La3Cu4Zn7 in C2/m
functional: r2SCAN meta-GGA
average DOS within approximately ±0.4 eV of the Fermi level: 0.518 states/eV per atom

OsHBrCl5 in Cm
functional: rev-vdW-DF2
formation energy per atom: -0.5 eV per atom

Co2PdNi in I-4m2, (100) face, film 7.3 angstroms in thickness
functional: HSE06 hybrid DFT
calculated band gap: 0.0 eV

Hf2Fe3Sn in P63/mmc, (10-10) face, film 13.1 angstroms in thickness
functional: DFT (PBEsol)
remark: doubtful
average DOS within approximately ±0.2 eV of the Fermi level: 0.712 states/eV per atom
near-EF spin polarization: -17.08 %

O3-NaTiS2 in R-3m
functional: r2SCAN meta-GGA
lattice parameter a: 3.533 Å
cell parameter along the c axis: 19.96 Å
ρ: 3.116 g cm⁻³
mean nearest-neighbour distance: 2.562 Å
shortest interatomic distance: 2.484 Å
measured: a = 3.469, c = 20.58 Å (diffraction)

HfSnGe2O8 in Cmmm, (100) face, film 9.7 angstroms in thickness
functional: r2SCAN+rVV10
surface energy σ: 1.5 J m-2

AlB2-type YB2 in P6/mmm, Cd substituting for Y, 1 in 8
functional: r2SCAN meta-GGA
lattice parameter a: 3.265 Å
cell parameter along the c axis: 3.878 Å
mean dopant–neighbour distance over the 12 closest atoms: 2.732 Å
relative change in volume per atom: -1.725 %

IrRhZnSi in F-43m, (110) face, film 10.4 angstroms in thickness
functional: DFT (PBEsol)
workfunction: 5.1 eV

SrAg6Zn6 in C2/m, neutral zinc-on-silver antisite (site 2 of 3), calculated in a cell of 26 atoms
functional: HSE06 hybrid DFT
average DOS within approximately ±0.4 eV of the Fermi level: 0.269 states/eV per atom

GaAl2BN4 in I-4, (100) surface, 10.6 Å film
functional: mTASK
remark: doubtful: a missing or small moment may come from starting with too little spin, or none
E_vac − E_VBM: 5.6 eV

AgBiSTe in P4/nmm, (100) face, film 9.4 angstroms in thickness
functional: HSE06 hybrid DFT
E_vac − E_VBM: 5.6 eV

LaCoAl in P21/c
functional: r2SCAN meta-GGA
lattice parameter a: 6.117 Å
cell length b: 6.096 Å
cell parameter along the c axis: 8.738 Å
ρ: 5.910 g cm⁻³
mean nearest-neighbour distance: 2.397 Å
cell angle beta (conventional cell): 129.2 °

Sr3AsBi in Pmmn, (100) face, film 9.6 angstroms in thickness
functional: HSE06 hybrid DFT
E_vac − E_VBM: 4.2 eV

wurtz-kesterite Li2ZnSnSe4, sulfur at the selenium position (site 2 of 4), substituted fraction x = 1/16
functional: DFT-LDA
calculated largest Eg near the Fermi energy: 1.586 eV
calculated electronic gap between occupied and empty levels: 1.586 eV
measured: undoped Li2ZnSnSe4 (monoclinic, Pc): band gap = 1.87 eV

YPo in Fm-3m
functional: LAK
average DOS within approximately ±0.4 eV of the Fermi level: 0.724 states/eV per atom

Ag15In4Sb in P4/mmm
functional: MS-B86bl
average DOS within approximately ±0.4 eV of the Fermi level: 0.294 states/eV per atom

MnGaGe in I4/mmm, (001) face, film 11.5 angstroms in thickness
functional: HSE12s
average DOS within approximately ±0.2 eV of the Fermi level: 0.403 states/eV per atom
largest atomic spin magnetic moment: 4.236 μB

bismuth tungstate in P42/mnm, neutral bismuth-on-tungsten antisite, 36-atom supercell, referenced to the pure elements
functional: r2SCAN meta-GGA
formation energy E_f: 6.4 eV

Mg3Y3PdCuAl in P3, neutral aluminum-on-yttrium antisite, calculated in a cell of 27 atoms
functional: r2SCAN meta-GGA
average outward breathing displacement of the defect's nearest neighbours: -0.134 Å
maximum host-atom displacement Δr_max: 0.496 Å

HfTi5V2N4 in Pm
functional: DFT (PBEsol)
incompressibility: 221 GPa

Sr2Sc2Bi2S in I4/mmm, neutral Sc vacancy, 35-atom cell, from the pure elements
functional: HSE06 hybrid DFT
remark: doubtful: it includes the strain energy of another functional's geometry
formation energy E_f: -0.4 eV

Ta2Mn3Au in P63/mmc
functional: DFT (PBEsol)
cell volume per atom: 14 A^3/atom

ordered Hg0.5Zn0.5S in Pm, neutral vacancy on the sulfur sublattice (site 4 of 6), 24-atom supercell, referenced to the pure elements
functional: DFT (PBEsol)
formation energy E_f: 2.2 eV

KGaPo2 in I4/mcm, (101) face, film 11.0 angstroms in thickness
functional: HSE06 hybrid DFT
calculated band gap: 1.6 eV

vanadium monoselenide in P63/mmc
functional: r2SCAN meta-GGA
remark: not the ground state
lattice parameter a: 3.791 Å
cell parameter along the c axis: 6.198 Å
measured: a = 3.587, c = 5.989 Å (hexagonal)

BaRhBiO6 in P312, neutral interstitial barium, 27-atom supercell, referenced to the pure elements
functional: AM05
remark: doubtful: it includes the strain energy of another functional's geometry
formation energy E_f: -4.1 eV

ordered Mg0.2Zn0.8O in Immm, cadmium at the zinc position (site 1 of 2), substituted fraction x = 1/20
functional: PBEsol+D3(BJ)
remark: doubtful: it includes the strain energy of another functional's geometry
ΔE_sub: 1.2 eV

Pt3Bi2Se2 in I213, palladium at the platinum position, substituted fraction x = 1/12
functional: r2SCAN meta-GGA
ΔE_sub: -0.1 eV

ordered Si0.5Ge0.25Sn0.25 in I212121, neutral vacancy on the tin sublattice, 32-atom supercell, referenced to the pure elements
functional: PET-OMat-S (machine-learned potential)
formation energy E_f: 2.6 eV

Mg3ZnS2Se2 in Pm
functional: HSE06 hybrid DFT
calculated band gap: 3.4 eV

CaPt3P in Pm
functional: mTASK
average DOS within approximately ±0.4 eV of the Fermi level: 0.405 states/eV per atom

MgZrAg in P4/nmm, (110) face, film 11.6 angstroms in thickness
functional: MACE-MPA-0 (machine-learned potential)
surface energy σ: 1.1 J m-2